DFT results

Calculations on SrCu2Sb2 [P4/nmm] (+0.5% biaxial strain in the (001) plane) with DFT-r2SCAN yield a volume per atom of 23 Å³ per atom.

With PET-OMat-S (machine-learned potential), we obtain for beta-silicon nitride (external pressure of 8 GPa) a volume per atom of 10 Å³ per atom. In the lab, Si3N4 (P63/m) at ambient pressure shows a volume of 10.39 Å³/atom (200 K, diffraction).

With DFT-PBEsol, we obtain for NbWAl2N4 [#156] a volume per atom of 11 Å³ per atom.

With PET-MAD-S 1.6 (machine-learned potential), we obtain for SnSi3C2Ge2 [#25] (remark: doubtful: it relaxed to a cell whose proportions differ from the given one's by over 8%) a volume per atom of 16 Å³ per atom.